Within DFT (r2SCAN), LiBiI4 (Imma) (+1% biaxial strain in the (001) plane) is found to have an a-axis lattice constant of 8.718 Å, a b of 8.935 Å, a lattice parameter c of 12.20 Å, a calculated density of 5.058 g cm⁻³, an average nearest-neighbor distance ⟨dNN⟩ of 3.048 Å and a shortest Bi nearest-neighbour distance of 3.064 Å.
Within DFT (PBEsol), Sr2FeMoO6 (Fm-3m) (at 2 GPa) (remark: doubtful) is found to have a volume per atom of 12.0 Å3/atom. Measurements on Sr2FeMoO6 (I4/mmm) at ambient pressure find a volume of 12.28 Å³/atom (diffraction).
Within DFT (PBE), Nb3WSi2 (C2) is found to have a DOS within ~0.4 eV of EF of 0.726 states/eV per atom.
A sheet of HfZr3S8 was studied in DFT (r2SCAN), where its E_vac − E_VBM equals 6.80 eV.
Within PBEsol+D3, PbGe5C6 (P3m1) (on the lattice of PbSi5C6) is found to have a hole conductivity effective mass (directional harmonic mean) of 0.569 m₀.
Cs2Zn3ZrF12 (R-3m) (+2.4% biaxial strain in the (0001) plane) was studied in DFT-LDA, where its energy relative to the unstrained structure equals 5.935 meV per atom and its average in-plane stress (tensile positive) equals 2.452 GPa.
Within DFT (PBEsol), PtCu (Pm-3m) (at 12 GPa) is found to have a DOS within ~0.2 eV of EF of 1.027 states/eV per atom and an average Fermi velocity of 3.252 10⁵ m/s.
Ba2YInSe5 (Cmc2_1) (-1% biaxial strain in the (001) plane) was studied in DFT (PBEsol), where its calculated band-gap energy equals 1.09 eV. Experiment gives unstrained Ba2YInSe5 (Cmc21) a band gap of 2.31 eV (powder, diffuse reflectance).